According to HSE06 hybrid DFT, Si substituting for Sn in Ca2SnO4 in Pbam (1 in 4) has a theoretical widest gap near the Fermi level of 4.484 eV and a theoretical gap between filled and empty levels of 4.484 eV. Experiment gives undoped Ca2SnO4 (Pbam) a band gap of 5.05 eV.

At the HSE06+D3(BJ) level, MoSSe in #156 shows a theoretical widest gap near the Fermi level of 0.964 eV and a theoretical gap between filled and empty levels of 0.964 eV. In experiments on MoSSe (Janus 1H monolayer, P3m1), the optical gap is 1.75 eV (monolayer, 77 K, photoluminescence).

At the HSE06 hybrid DFT level, a neutral missing Se atom (v_Se) (5-fold site) in BiCuSe3Sr in #2 (36-atom supercell) shows a theoretical widest gap near the Fermi level of 1.440 eV and a theoretical gap between filled and empty levels of 1.440 eV.

At the M06-SX level, Ta at the Mo position (Ta_Mo) (site 2 of 3) in Mo3S2Se6W in #6 (1 of 6 replaced) (remark: doubtful: the k-mesh, or the interpolation on it, may be too coarse) shows a theoretical widest gap near the Fermi level of 0.600 eV, a net spin moment of the cell of 0.251 μB and a largest spin moment on one atom of 0.069 μB.